Computed values

compound & space group & system & method & remark & result & measured \\
\hline
SnGe3 & R3m & (11-20) surface, 8.5 Å film, hydrogen-capped & PBE & - & calculated smallest direct gap 0.690 eV & - \\
GeSSe & P3m1 & freestanding sheet, 1L & RPBE+D3 & - & formation energy -0.13 eV per atom & - \\
(0001) rhombohedral Bi surface & - & slab thickness = 7.8 Å & PBEsol & - & density of states within about 0.2 eV of the Fermi level 0.175 states/eV per atom & - \\
(11$\bar{2}$0) ordered Cd$_{0.5}$Mg$_{0.5}$Te surface & P3m1 & slab thickness = 4.6 Å & HSE06@PBE & - & calculated smallest direct gap 3.241 eV & - \\
Al5P3As2 & R3m & (11-20) surface, 3.9 Å film & r²SCAN & - & electron affinity 3.69 eV & - \\
CrCl$_3$ & - & freestanding sheet & SevenNet-l3i5 (machine-learned potential) & - & formation energy -1.19 eV per atom & - \\
3R-WS2 & R3m & sheet, 4 layers & LDA & doubtful & electron affinity 4.19 eV & - \\
(001) C54-TiSi$_2$ surface & - & slab thickness = 6.4 Å & PBEsol & - & work function 3.85 eV & TiSi2 (Fddd): work function = 4.53 eV (photoemission in ultrahigh vacuum) \\